First-principles data

Calculations on MnFe2Co2 (001) (C2/m, No. 12) (thickness t = 8.9 Å) with DFT-PBEsol yield an E_vac − E_F of 4.41 eV.
With BLYP, we obtain for the (110) surface of rock-salt ScS (Fm-3m) (7.3 Å film) an E_vac − E_F of 2.64 eV.
Measurements on the (111) surface of Rh (Fm-3m) find a work function of 5.46 eV (single crystal, (111) face, recommended value from a review of measurements). Calculations on Rh (111) (Fm-3m, No. 225) (thickness t = 19.7 Å) with DFT-PBE yield an E_vac − E_F of 5.15 eV.
Calculations on Fe2PtPd (110) (Pmmm, No. 47) (thickness t = 6.5 Å) with DFT-PBEsol yield an E_vac − E_F of 5.01 eV.
Calculations on MnFe2Ni9 (0001) (P-3m1, No. 164) (thickness t = 18.2 Å) with DFT-PBEsol yield an E_vac − E_F of 5.21 eV.
With vdW-DF-cx, we obtain for a slab cut parallel to the (111) plane of PdAu3 (ca. 9 Å thick) an E_vac − E_F of 5.45 eV.
With DFT-PBE, we obtain for La2CuSi (110) (P4/mmm, No. 123) (thickness t = 10.3 Å) an E_vac − E_F of 3.05 eV.
With DFT-PBEsol, we obtain for a sheet of CuAl2S4 (remark: doubtful) an E_vac − E_F of 6.73 eV.
With optB88-vdW, we obtain for ordered Hf0.5Ti0.5Si (010) (P2_1/m, No. 11) (thickness t = 3.7 Å) an E_vac − E_F of 4.36 eV.
In the lab, NiSi2 (Fm-3m) shows a work function of 5.03 eV. Calculations on CaF2-type NiSi2 (111) (thickness t = 12.4 Å) with DFT-PBE yield an E_vac − E_F of 4.56 eV.
With WC, we obtain for Ag2NiSn (100) (P4/nmm, No. 129) (thickness t = 6.3 Å) an E_vac − E_F of 4.55 eV.
Calculations on LaIrSi3 (100) (I4mm, No. 107) (thickness t = 4.3 Å) with RPBE yield an E_vac − E_F of 4.11 eV.